First-principles data

We ran HSE06 hybrid DFT on hexagonal zinc tin oxide Zn₂Sn₃O₈ (space group P6₃mc, no. 186) and found that its calculated widest band gap in the vicinity of the Fermi level is 3.158 eV and its calculated ε(lowest unoccupied) − ε(highest occupied) is 3.158 eV. We ran PBEsol+D3 on Cl substituting for S (next to 2 Cd and 2 Hg) in Cd2HgS3 (space group Cm) (1 in 15) and found that its calculated widest band gap in the vicinity of the Fermi level is 0.529 eV and its calculated ε(lowest unoccupied) − ε(highest occupied) is 0.000 eV. When the N_O defect (site 1 of 2) in rhombohedral indium gallium aluminum oxide InGaAl₂O₆ (space group R3, no. 146) (x_N = 16.7%) is calculated with PBE0@PBE (remark: doubtful), the calculated widest band gap in the vicinity of the Fermi level is 2.393 eV. When Te substituting for S in galena (PbS) (space group Fm-3m) (1 in 16) is calculated with HSE06@PBE, the calculated widest band gap in the vicinity of the Fermi level is 0.814 eV and the calculated ε(lowest unoccupied) − ε(highest occupied) is 0.814 eV. Measurements on undoped PbS (Fm-3m) find a band gap of 0.4 eV (bulk). When the neutral V_Sb defect in a sheet of Bi₄Sb₂Te₉ (30-site supercell) is calculated with DFT (PBEsol) (remark: doubtful: the cell, or its vacuum, may be too small for this result), the calculated widest band gap in the vicinity of the Fermi level is 0.870 eV. We ran PBE+D3(BJ) on the neutral Se_Mo defect in trigonal MoSSe (space group P3̄m1, no. 164) (24-site supercell) and found that its calculated widest band gap in the vicinity of the Fermi level is 0.329 eV and its calculated ε(lowest unoccupied) − ε(highest occupied) is 0.000 eV. Experiment gives MoSSe (P3m1) an optical gap of 1.78 eV (film, 1 layer, 0 K, photoluminescence of the neutral exciton). We ran HSE06 hybrid DFT on the Pb_Sc defect (next to 4 S and 2 Se) in a sheet of Sc₄S₃Se₃ (site fraction 1/8) and found that its calculated widest band gap in the vicinity of the Fermi level is 0.956 eV and its calculated ε(lowest unoccupied) − ε(highest occupied) is 0.000 eV. We ran revPBE+D3(BJ) on the neutral Al_Sb defect in monoclinic Al₃As₂Sb (space group Cm, no. 8) (30-site supercell) and found that its calculated widest band gap in the vicinity of the Fermi level is 0.237 eV and its calculated ε(lowest unoccupied) − ε(highest occupied) is 0.137 eV. When the neutral Hᵢ defect in wurtzite boron nitride (36-site supercell) is calculated with HSE06@PBE, the calculated widest band gap in the vicinity of the Fermi level is 3.224 eV, the calculated ε(lowest unoccupied) − ε(highest occupied) is 2.563 eV, the net spin magnetisation per cell is 1 μ_B and the largest on-site spin moment is 0.150 μ_B. In the lab, undoped BN (phase not stated) shows a band gap of 6.4 eV (300 K, indirect). When the neutral Ga_Al defect (site 1 of 3) in trigonal gallium aluminum nitride GaAl₃N₄ (space group P3m1, no. 156) (32-atom simulation cell, +3% equibiaxial strain parallel to (0001)) is calculated with HSE06@PBE, the calculated widest band gap in the vicinity of the Fermi level is 4.183 eV and the calculated ε(lowest unoccupied) − ε(highest occupied) is 4.183 eV. Experiment gives GaAl3N4 (alloy, P63mc) a band gap of 5.2 eV (film, doped, 295 K, photoluminescence). We ran GFN1-xTB (tight binding) on orthorhombic Mo₂SSe₃ (space group Imm2, no. 44) (remark: doubtful: it relaxed to a cell whose proportions differ from the given one's by over 8%) and found that its calculated widest band gap in the vicinity of the Fermi level is 0.855 eV and its calculated ε(lowest unoccupied) − ε(highest occupied) is 0.855 eV. We ran HSEsol on tetragonal strontium calcium titanium oxide SrCaTi₂O₆ (space group I4̄2m, no. 121) and found that its calculated widest band gap in the vicinity of the Fermi level is 3.684 eV and its calculated ε(lowest unoccupied) − ε(highest occupied) is 3.684 eV. When the neutral V_Te defect in hexagonal MoSeTe (space group P6̄m2, no. 187) (24-site supercell) is calculated with rev-vdW-DF2, the calculated widest band gap in the vicinity of the Fermi level is 0.201 eV and the calculated ε(lowest unoccupied) − ε(highest occupied) is 0.201 eV. We ran DFT (PBEsol) on orthorhombic scandium indium nitride Sc₂InN₃ (space group Immm, no. 71) and found that its calculated widest band gap in the vicinity of the Fermi level is 1.067 eV and its calculated ε(lowest unoccupied) − ε(highest occupied) is 1.067 eV. We ran HSEsol on the Bi_Se defect (site 3 of 3) in a sheet of Sb₄Se₃Te₃ (site fraction 1/6) (remark: doubtful) and found that its calculated widest band gap in the vicinity of the Fermi level is 0.673 eV, its net spin magnetisation per cell is 0.499 μ_B and its largest on-site spin moment is 0.055 μ_B. We ran DFT (PBEsol) on ZrSiC2 (space group P3m1) and found that its calculated widest band gap in the vicinity of the Fermi level is 0.706 eV and its calculated ε(lowest unoccupied) − ε(highest occupied) is 0.706 eV. We ran rev-vdW-DF2 on the O_N defect (site 1 of 4) in monoclinic HfSi₂N₄ (space group Cc, no. 9) (x_O = 12.5%) and found that its calculated widest band gap in the vicinity of the Fermi level is 1.385 eV and its calculated ε(lowest unoccupied) − ε(highest occupied) is 0.000 eV. We ran GFN1-xTB (tight binding) on a neutral Si interstitial in GeSi2N4 (space group Cc) (28-atom cell) and found that its calculated widest band gap in the vicinity of the Fermi level is 2.202 eV and its calculated ε(lowest unoccupied) − ε(highest occupied) is 2.202 eV. We ran HSE06@PBE on the neutral Srᵢ defect in PbSb2O6-type strontium metaantimonate (space group P3̄1m, no. 162) (27-site supercell) and found that its calculated widest band gap in the vicinity of the Fermi level is 2.466 eV and its calculated ε(lowest unoccupied) − ε(highest occupied) is 2.234 eV. In experiments on undoped SrSb2O6 (P-31m), the band gap is 5.0 eV (powder, optical). We ran HSE06@PBE on rhombohedral Al₂PAs (space group R3m, no. 160) and found that its calculated widest band gap in the vicinity of the Fermi level is 2.039 eV and its calculated ε(lowest unoccupied) − ε(highest occupied) is 2.039 eV. We ran HSE06@PBE on Ge2SiN4 (space group P21/m) and found that its calculated widest band gap in the vicinity of the Fermi level is 4.130 eV and its calculated ε(lowest unoccupied) − ε(highest occupied) is 4.130 eV. We ran HSE06@PBE on the neutral V_O defect (next to 1 Ga and 3 Zn) in rhombohedral IGZO (space group R3m, no. 160) (28-site supercell) and found that its calculated widest band gap in the vicinity of the Fermi level is 1.403 eV and its calculated ε(lowest unoccupied) − ε(highest occupied) is 1.403 eV. Experimentally, undoped InGaZnO4 (R-3m) has a band gap of 3.27 eV (powder, optical gap). We ran DFT (PBEsol) on C substituting for N (site 1 of 4) in α-Si3N4 (space group P31c) (1 in 16) and found that its calculated widest band gap in the vicinity of the Fermi level is 3.477 eV and its calculated ε(lowest unoccupied) − ε(highest occupied) is 0.796 eV. When undoped Si3N4 (P31c) is measured, the optical gap is 5.6 eV (powder, diffuse reflectance edge). When monoclinic Li₄Cl₃Br (space group C2/m, no. 12) (+3% biaxial epitaxial strain on (001), i.e. {311} referred to the cubic parent cell) is calculated with HSE06 hybrid DFT, the calculated widest band gap in the vicinity of the Fermi level is 6.766 eV and the calculated ε(lowest unoccupied) − ε(highest occupied) is 6.766 eV.